First-principles data

- Y2In3N5 [P3m1]: r2SCAN meta-GGA largest atomic moment 0.24 μB, magnetisation 0.01 T, size of the spin polarisation at Fermi level 61 %, lead of parallel spins over the best other order 5 meV per magnetic atom
- monoclinic La3Co2C3 [No. 6]: r2SCAN meta-GGA largest atomic moment 1.53 μB, magnetisation 0.00 T, size of the spin polarisation at Fermi level 0.00 %, lead of parallel spins over the best other order -26 meV per magnetic atom
- KV3Si6O17 [Cc]: r2SCAN+U+rVV10 largest atomic moment 1.57 μB, magnetisation 0.00 T, lead of parallel spins over the best other order -13 meV per magnetic atom
- hexagonal BiTi2O6 [No. 189]: r2SCAN+rVV10 largest atomic moment 0.15 μB, magnetisation 0.09 T, size of the spin polarisation at Fermi level 82 %, lead of parallel spins over the best other order 8 meV per magnetic atom
- orthorhombic Ru2VO6 [No. 58]: r2SCAN+U largest atomic moment 0.91 μB, magnetisation 0.00 T, lead of parallel spins over the best other order -47 meV per magnetic atom
- YMnSi [P4/nmm]: r2SCAN meta-GGA largest atomic moment 3.59 μB, magnetisation 0.00 T, size of the spin polarisation at Fermi level 0.00 %, lead of parallel spins over the best other order -164 meV per magnetic atom
- SrTi2H6 [Pnma]: r2SCAN meta-GGA largest atomic moment 0.52 μB, magnetisation 0.00 T, size of the spin polarisation at Fermi level 0.00 %
- NaSr6Ni3O12 [R32]: r2SCAN+U largest atomic moment 1.52 μB, magnetisation 0.04 T, size of the spin polarisation at Fermi level 99 %, lead of parallel spins over the best other order 9 meV per magnetic atom
- ordered inverse spinel Mg2VO4 [No. 91]: r2SCAN meta-GGA (remark: the magnetic order is undecided) largest atomic moment 0.77 μB, magnetisation 0.16 T, lead of parallel spins over the best other order 1 meV per magnetic atom
- rhombohedral Rb14Fe17O32 [No. 155]: r2SCAN+U largest atomic moment 3.67 μB, magnetisation 0.04 T, lead of parallel spins over the best other order -328 meV per magnetic atom
- hexagonal NiPt [No. 194]: r2SCAN meta-GGA largest atomic moment 0.95 μB, magnetisation 0.50 T, size of the spin polarisation at Fermi level 78 %, lead of parallel spins over the best other order 23 meV per magnetic atom [measured: Ni0.5Pt0.5 (alloy, Fm-3m): ordered moment 0.28 μB (for Ni, magnetic diffuse neutron scattering); NiPt (disordered, Fm-3m): saturation moment per atom 0.25 μB (disordered, vibrating sample magnetometer)]
- monoclinic CoGa2Se3 [No. 11]: r2SCAN+rVV10 largest atomic moment 2.26 μB, magnetisation 0.00 T, lead of parallel spins over the best other order -105 meV per magnetic atom